DFT results

As measured, La2O3 (Ia-3) has a volume of 18.62 Å³/atom (diffraction). Calculations on hexagonal lanthana (No. 164) with r2SCAN+rVV10 yield a volume of 16.2 Å³/atom.